* zircon-type yttrium arsenate (I41/amd): PBE calculated smallest direct gap 3.85 eV
* galena (lead(II) sulfide) (Fm-3m): rev-vdW-DF2 elastic tensor component C33 140 GPa, elastic tensor component C44 19.2 GPa, elastic tensor component C66 19.2 GPa [measured: C44 = 24.8 GPa (300 K)]
* K3Nb2AsSe11 (Cc): revPBE+D3 ΔH_f -0.7 eV/atom
* B2 nitinol (Pm-3m): optB88-vdW lattice constant a 3.000 Å [measured: a = 3.01 Å (A2, probably ordered as B2 type)]
* marcasite-type iron diselenide: revPBE+D3 G (polycrystalline average) 104 GPa, orientation-averaged Young's modulus 249 GPa, Poisson coefficient ν in the isotropic approximation 0.193, elastic tensor component C11 242 GPa, elastic tensor component C12 50.3 GPa, elastic tensor component C13 98.1 GPa
* hexagonal niobium disilicide: PBE0 atomic volume 14 Å3/atom [measured: volume = 14.60 Å³/atom (diffraction)]
* wolframite-type MgMoO4 (P2/c): r²SCAN0 atomic volume 11 Å3/atom [measured: MgMoO4 (C2/m): volume = 13.23 Å³/atom (293 K, diffraction)]
* Cr3C2 (Pnma): OFR2 ΔH_f -0.2 eV/atom [measured: formation enthalpy = -81.1 kJ/mol (298 K, adiabatic oxygen combustion calorimetry)]
* Li2WO3(TeO3) (P21/c), on the r2SCAN structure: an optimally tuned hybrid with spin-orbit coupling calculated smallest direct gap 5.67 eV
* samaria (Sm2O3) (C2/m), based on the r2SCAN crystal structure: PBE0 (remark: 4f levels left out) calculated energy band gap 6.0 eV [measured: Sm2O3 (B-form, C2/m): optical gap = 5.04 eV (film, 298 K, UV absorption edge)]
* Ce7Ni3 (P63mc): revPBE+D3 (remark: it relaxed far from the starting structure) elastic tensor component C33 95.3 GPa, elastic tensor component C44 17.4 GPa, elastic tensor component C66 14.6 GPa
* thallium selenoiodide (Tl6SeI4) (P4/mnc), at the r2SCAN+rVV10 geometry: evGW0 calculated smallest direct gap 2.57 eV [measured: band gap = 1.86 eV]
* Ta2NiS5 (Cmcm): vdW-DF3-opt2 calculated energy band gap 0.0 eV [measured: band gap = 0.27 eV (orthorhombic layered Cmcm, single crystal, infrared spectroscopy)]
* Na2SrGeS4 (R3c): B3LYP ΔH_f -1.4 eV/atom
* magnesium antimonide (Mg3Sb2) (P-3m1): SCAN atomic volume 26 Å3/atom [measured: volume = 26.18 Å³/atom (diffraction)]
* orthorhombic LaInO3 (Pnma), on the r2SCAN structure: QSGW with the vertex calculated smallest direct gap 5.61 eV
* barium hexaferrite (BaFe12O19) (P63/mmc): PBE atomic volume 11 Å3/atom [measured: volume = 10.55 Å³/atom (diffraction)]
* scheelite hafnium germanate: r²SCAN, Reuss's bound at 300 K bulk modulus K 227 GPa [measured: bulk modulus = 242 GPa]
* Na3AlF6 (P21/c): r2SCAN atomic volume 12 Å3/atom [measured: volume = 11.74 Å³/atom (diffraction)]
* EuIrGe3 (I4mm): r²SCAN+rVV10 lattice constant a 4.406 Å, length of lattice vector c 10.018 Å [measured: a = 4.43, c = 10.041 Å (tetragonal BaNiSn3-type, powder XRD)]
* α-magnesium bismuthide (P-3m1): r²SCAN0 calculated energy band gap 1.1 eV [measured: Mg3Bi2 (amorphous): optical gap = 0.26 eV (film, 85 K, as deposited, unannealed, optical absorption)]
* tetravanadium heptoxide (V4O7) (P-1): PBE m_spin(V) 1.26 μ_B
* RbSb (P212121): rVV10 ΔH_f -0.5 eV/atom [measured: formation enthalpy = -100 kJ/mol (298.15 K, National Bureau of Standards selected value)]
* gamma-titanium aluminide: RPBE lattice constant a 2.846 Å, length of lattice vector c 4.104 Å [measured: TiAl (tetragonal P4/mmm): a = 2.826, c = 4.074 Å (phase in multiphase Dy-doped Ti-Al alloy, XRD Rietveld refinement)]
* antifluorite Li2Te (Fm-3m): vdW-DF2 calculated energy band gap 2.7 eV
* CsInCl3 (I4/m), on the r2SCAN+rVV10 structure: HISS calculated smallest direct gap 2.95 eV [measured: optical gap = 2.9 eV (charge-ordered distorted double perovskite, 300 K, optical absorbance in diamond anvil cell)]
* dolomite calcium magnesium carbonate (R-3): BEEF-vdW G (polycrystalline average) 44.2 GPa, orientation-averaged Young's modulus 113 GPa, Poisson coefficient ν in the isotropic approximation 0.277, elastic tensor component C11 186 GPa, elastic tensor component C12 59.2 GPa, elastic tensor component C13 48.7 GPa [measured: shear modulus = 45.72 GPa (trigonal, 298 K, Hill average of single-crystal stiffnesses, ultrasonic pulse), Young's modulus = 116.6 GPa (dolomite), Poisson's ratio = 0.3 (dolomite, isotropic polycrystal average), C11 = 206 GPa (Brillouin scattering), C12 = 71 GPa (ultrasonic), C13 = 57.4 GPa (dolomite)]
* orthorhombic lanthanum gallate: r²SCAN+rVV10 elastic tensor component C33 342 GPa, elastic tensor component C44 107 GPa, elastic tensor component C66 88.4 GPa
* KIn(TeO3)2 (Pnma), based on the r2SCAN crystal structure: an optimally tuned hybrid with spin-orbit coupling calculated energy band gap 4.9 eV
* CeOs4P12 (Im-3): optB88-vdW bulk modulus K 168 GPa [measured: bulk modulus = 150 GPa (filled skutterudite, LaFe4P12 type, x-ray diffraction)]
* orthorhombic bismuth tantalate, based on the r2SCAN crystal structure: DD-r²SCANH with spin-orbit coupling calculated energy band gap 4.7 eV [measured: BiTaO4 (P-1): band gap = 2.77 eV (powder, UV-visible diffuse reflectance)]
* rutile magnesium fluoride: revTPSS calculated energy band gap 7.2 eV [measured: band gap = 12.0 eV]